RPBE run on Al5NbTi2 (P4/mmm) finished: formation energy = -0.4 eV atom⁻¹
PET-OMat-S+D3(BJ) (machine-learned potential) run on Al2N4ScY (P4mm) finished: formation energy = -1.5 eV atom⁻¹
DFT (LDA) run on Al3P2As (P3m1) finished: formation energy = -0.6 eV atom⁻¹
DFT-PBEsol run on tetragonal CsO2 (I4/mmm) finished: formation energy = -0.9 eV atom⁻¹ [experimental value: formation enthalpy = -286 kJ/mol (298 K)]
r2SCAN+D3(BJ)-ATM run on N4NbZr3 (P4/mmm) finished: formation energy = -1.8 eV atom⁻¹
optB88-vdW run on CaSi2 (I4/mmm) finished: formation energy = 0.0 eV atom⁻¹ [experimental value: CaSi2 (6-layer polytype, R-3m): formation enthalpy = -113.4 kJ/mol (powder, 298 K, Knudsen effusion mass spectrometry and microbalance)]
DFT-PBEsol run on CdHgSeTe (R3m) finished: formation energy = -0.3 eV atom⁻¹
PW91 run on ZnSe (P63/mmc) finished: formation energy = -0.4 eV atom⁻¹ [experimental value: ZnSe (F-43m): formation enthalpy = -163 kJ/mol (298 K)]
DFT-PBEsol run on Hf2N4TaTi (I-4m2) finished: formation energy = -1.7 eV atom⁻¹
revPBE run on SiZr3 (Pm-3m) finished: formation energy = -0.3 eV atom⁻¹ [experimental value: SiZr3 (P42/n): formation enthalpy = -0.564 eV/atom (single crystal, 298.15 K)]
DFT-r2SCAN run on GeMgY (P63/mmc) finished: formation energy = -0.6 eV atom⁻¹
PBE+D3 run on Al2AsBP2 (I-4m2) finished: formation energy = -0.3 eV atom⁻¹
DFT-r2SCAN run on TiW7 (P-4m2) finished: formation energy = 0.1 eV atom⁻¹
DFT-PBEsol run on ordered Mg0.5Zn0.5Se (R-3m) finished: formation energy = -0.8 eV atom⁻¹
DFT-PBEsol run on BiSb3Sc4 (Pm-3m) finished: formation energy = -0.9 eV atom⁻¹
r2SCAN+rVV10 run on LaIrSi3 (I4mm) (remark: doubtful: it includes the strain energy of another functional's geometry) finished: formation energy = -0.9 eV atom⁻¹
MACE-MPA-0 (machine-learned potential) run on ordered W0.25Mo0.75N (P-6m2) finished: formation energy = -0.4 eV atom⁻¹
DFT-r2SCAN run on Cd2Ge2Sr (I4/mmm) (remark: doubtful: it includes the strain energy of another functional's geometry) finished: formation energy = -0.4 eV atom⁻¹
PET-OMAD-S (machine-learned potential) run on As3BiMg6 (Cm) finished: formation energy = -0.5 eV atom⁻¹
PET-OMAD-S (machine-learned potential) run on TiTaC2 (R-3m) finished: formation energy = -0.9 eV atom⁻¹
AM05 run on Au2BiSn (P-6m2) finished: formation energy = -0.1 eV atom⁻¹
DFT-PBEsol run on IrNiRu2 (P-6m2) finished: formation energy = 0.1 eV atom⁻¹
rev-vdW-DF2 run on CN2Nb3 (I4/mmm) finished: formation energy = -1.0 eV atom⁻¹
PET-OMAD-S (machine-learned potential) run on HfGeN2 (P-6m2) finished: formation energy = -0.6 eV atom⁻¹